Formula  Space group  Case  Method  Remark  Magnetic moment per atom [μ_B/atom]  observed
tetragonal Mn3Ge  #139  +1% biaxial strain in the (100) plane, other dimensions held  LDA  not the ground state  1.08  unstrained Mn3Ge (D0_22, I4/mmm): saturation moment per atom 0.23 μB (298 K, composition Mn3.4Ge)
monoclinic BaMnSO  #11  +2% biaxial strain in the (010) plane, other dimensions held  GGA-PBEsol  doubtful: it relaxed to a cell whose proportions differ from the given one's by over 8%  0.00  -
1T-MnO2  P-3m1  -  HSE06  -  1.00  -
tetragonal TbOs2Si2  #139  -  GGA-PBEsol  -  0.00  -
L21 Co2FeSi  -  -1.2% uniaxial strain along [001]  r²SCAN  -  1.49  unstrained Co2FeSi (Fm-3m): saturation moment per atom 1.482 μB (powder, 4.2 K, SQUID magnetometry)
monoclinic CaFeO2  #12  -  GGA-PBEsol  -  0.68  -
orthorhombic Mn2Fe2In3Ga  #69  -  MS-PBEl  not the ground state  1.43  -
CrPd4  I4/m  -  r²SCAN  not the ground state  0.70  -
FeGe2  I4/mcm  -2.4% uniaxial strain along [001]  HSE06  -  0.70  -
tetragonal Fr2MnI2Cl4  #139  -1% biaxial strain in the (001) plane  r²SCAN  -  0.33  -
VPb2Br6  C2/m  on the lattice of VPb2I6  HSE12s  -  0.33  -
rhombohedral SbCrO3  #161  -  GGA-PBEsol  -  0.00  -
monoclinic MnCoNi2Te8  #12  -  rVV10  not the ground state  0.22  -
MoSnO2  C2/m  -  MS0  -  0.00  -
Ca2CrO4  I4/mmm  -  MVS  -  0.29  -
trigonal SrMn2P2  #164  -  PBEsol+U+SOC  -  0.70  -
cubic NaMoTl2F6  #225  +2% biaxial strain in the (111) plane, other dimensions held  EV93  -  0.30  -
cubic Ba2RuInO6  #225  +1.5% biaxial strain in the (111) plane  MGGAC  not the ground state  0.30  -
thortveitite-type manganese(II) pyroarsenate  -  -  PBEsol+SOC  not the ground state  0.91  -
Mn2CoAl  F-43m  -1% uniaxial strain along [001]  PBEsol+SOC  -  1.77  unstrained Mn2CoAl (inverse Heusler, F-43m): saturation moment per atom 0.5 μB
cubic YNi  #221  on the lattice of YPt  GGA-PBEsol  -  0.00  -
tetragonal Ti4CuHg3  #139  -  r²SCAN  -  0.50  -
tetragonal Co5Ni  #123  -  GGA-PBEsol  -  1.45  -
D022 VPt3  #139  +3% biaxial strain in the (100) plane  LDA+SOC  -  0.10  unstrained VPt3 (I4/mmm): saturation moment per atom 0.025 μB (4.2 K, high-field magnetization to 150 kOe)
Mn2OSe  P3m1  at 1 GPa  N12  -  0.76  -
Ba2NiN2  Fmmm  -  PBE0  -  0.00  -
rhombohedral NiPt  #166  -  r²SCAN  -  0.56  Ni0.5Pt0.5 (alloy, Fm-3m): saturation moment per atom 0.22 μB (average moment per atom)
orthorhombic ScTiFe2Re2  #44  -  PBEsol+SOC  -  0.53  -
tetragonal CaMo2O4  #141  +3.6% uniaxial strain along [100], other dimensions held  SOGGA11  -  0.00  -
monoclinic Fe5Rh  #12  -  vdW-DF-C09  -  2.32  -
B2 MnRh  -  -  r²SCAN  not the ground state  0.00  -
Co4Rh  I4/m  +2% biaxial strain in the (001) plane  r²SCAN  -  1.72  -